Calculated properties

compound  space group  observed  functional  result
BaNi2(AsO4)2  R-3  -  r²SCAN+U  calculated density 5.26 g/cm3
YKrCl3  Pm-3m  -  HSE06  calculated band gap 5.3 eV
lithium hydroxide  P4/nmm  volume = 9.08 Å³/atom (diffraction)  rev-vdW-DF2  cell volume per atom 9 Å³ per atom
Tl2CuCrBr6  Fm-3m  -  r²SCAN+U  calculated density 6.07 g/cm3; ΔE vs. competing phases 43 meV/atom
BaNi5Ge3  Cmcm  -  r2SCAN  cell volume per atom 16 Å³ per atom
NaAgLuF5  Pmc21  -  HSE06  calculated smallest direct gap 5.09 eV
Rb2CdO2  Pbcn  -  r²SCAN+rVV10  rigidity modulus 14 GPa; modulus of elasticity 38 GPa
Mn3Os3Si2P  P-62m  -  r2SCAN  cell volume per atom 14 Å³ per atom
SrAl2ThO6  Pmma  -  r2SCAN  cell volume per atom 11 Å³ per atom
CsAgTe  P63/mmc  -  r2SCAN  calculated density 5.39 g/cm3; atomization energy per atom 2.73 eV atom⁻¹
SrV2O6  C2/m  SrV2O6 (Pnma): volume = 12.49 Å³/atom (diffraction)  r²SCAN+rVV10  cell volume per atom 14 Å³ per atom
bromine monofluoride  P21  -  r²SCAN+rVV10  cell volume per atom 20 Å³ per atom
Lu3InB  Pm-3m  -  r2SCAN  cell volume per atom 23 Å³ per atom
WOsB  Ima2  -  r2SCAN  calculated density 18.21 g/cm3; ΔE vs. competing phases 100 meV/atom; atomization energy per atom 7.58 eV atom⁻¹; Fermi-level density of states 0.33 per eV per atom
CrTiCl8  F-43m  -  PBE  cell volume per atom 44 Å³ per atom
Na2Tl3Mo2I11  P-62m  -  a learned potential, which relaxed it where DFT didn't  equilibrium volume predicted by a machine-learned interatomic potential 35.70 Å³ per atom; formation energy from geometry optimization with a machine learning interatomic potential alone -0.617 eV atom⁻¹; energy above the hull after geometry optimization with a machine-learning force field alone 75 meV/atom